Computed values

TaWMo2 in P2/m, +2% biaxial strain in the (001) plane
functional: RPBE
electronic density of states near the Fermi level (within about 0.2 eV): 0.438 states/eV per atom
mean magnitude of the group velocity on the Fermi surface: 6.972 10⁵ m/s
E$_{strain}$: 15.27 meV/atom
half-trace of the in-plane stress tensor (compression negative): 7.571 GPa

GaB$_{3}$As$_{2}$Sb$_{2}$ in P3m1, -0.8% strain applied along the [0001] axis
functional: PBEsol
electronic density of states near the Fermi level (within about 0.2 eV): 0.058 states/eV per atom
E$_{strain}$: 0.910 meV/atom
uniaxial stress (+ tensile, − compressive): -2.027 GPa

LaLi2In in Fm-3m, at 2 GPa
functional: PBEsol
electronic density of states near the Fermi level (within about 0.2 eV): 0.262 states/eV per atom
mean magnitude of the group velocity on the Fermi surface: 3.765 10⁵ m/s

Pt3Zn3Sn2 in Pmm2, -2% uniaxial strain along [100]
functional: r²SCAN
electronic density of states near the Fermi level (within about 0.2 eV): 0.317 states/eV per atom
E$_{strain}$: 0.759 meV/atom
uniaxial stress (+ tensile, − compressive): -0.783 GPa

PbYPS in P4/mmm, +2.4% (001) biaxial strain, out-of-plane dimension fixed
functional: r²SCAN
electronic density of states near the Fermi level (within about 0.2 eV): 0.047 states/eV per atom
E$_{strain}$: 16.49 meV/atom
half-trace of the in-plane stress tensor (compression negative): 4.280 GPa

GaAuTe$_{2}$ in P3m1
functional: PBE
electronic density of states near the Fermi level (within about 0.2 eV): 0.321 states/eV per atom
mean magnitude of the group velocity on the Fermi surface: 3.353 10⁵ m/s

BaCaNb<sub>2</sub>O<sub>6</sub> (barium calcium niobium oxide) in No. 123, -0.75% (110) biaxial strain
functional: PBEsol
remark: doubtful
electronic density of states near the Fermi level (within about 0.2 eV): 0.242 states/eV per atom

B2 AlNi, under 12 GPa pressure
functional: PBE
electronic density of states near the Fermi level (within about 0.2 eV): 0.389 states/eV per atom
mean magnitude of the group velocity on the Fermi surface: 7.613 10⁵ m/s

NiPtFe in P3m1, -1.5% (0001) biaxial strain, out-of-plane dimension fixed
functional: WC
electronic density of states near the Fermi level (within about 0.2 eV): 0.840 states/eV per atom
mean magnitude of the group velocity on the Fermi surface: 4.146 10⁵ m/s
spin polarisation near the Fermi level: -55.93 %
largest single-site spin moment (m$_{max}$): 2.783 μB

W3Ru in P2/m, +1.2% shear strain between [010] and [100]
functional: PBE
electronic density of states near the Fermi level (within about 0.2 eV): 0.876 states/eV per atom
mean magnitude of the group velocity on the Fermi surface: 4.398 10⁵ m/s
E$_{strain}$: 0.760 meV/atom
τ$_{shear}$: 1.335 GPa

CaMnBi2 in P4/nmm
functional: PBEsol
remark: not the ground state
electronic density of states near the Fermi level (within about 0.2 eV): 0.680 states/eV per atom
spin polarisation near the Fermi level: -18.26 %
largest single-site spin moment (m$_{max}$): 3.654 μB
experiment: ordered moment 3.68 μB (single crystal, for Mn, 50 K, single-crystal neutron diffraction)

LiCd$_{2}$Ge in F-43m, under 4.5 GPa pressure
functional: PBEsol
electronic density of states near the Fermi level (within about 0.2 eV): 0.383 states/eV per atom
mean magnitude of the group velocity on the Fermi surface: 9.391 10⁵ m/s

Mo$_{3}$WN$_{2}$ in Imm2
functional: PBE
electronic density of states near the Fermi level (within about 0.2 eV): 0.555 states/eV per atom

HfTiC$_{2}$ in P4/mmm
functional: AM05
electronic density of states near the Fermi level (within about 0.2 eV): 0.152 states/eV per atom
mean magnitude of the group velocity on the Fermi surface: 5.110 10⁵ m/s

InMn$_{3}$C in Pm-3m, at the lattice parameters of Ti$_{3}$InC
functional: PBEsol
electronic density of states near the Fermi level (within about 0.2 eV): 0.702 states/eV per atom
spin polarisation near the Fermi level: -36.76 %
largest single-site spin moment (m$_{max}$): 2.898 μB

Ga$_{2}$TeS in R-3m
functional: SCAN
electronic density of states near the Fermi level (within about 0.2 eV): 0.434 states/eV per atom
mean magnitude of the group velocity on the Fermi surface: 8.338 10⁵ m/s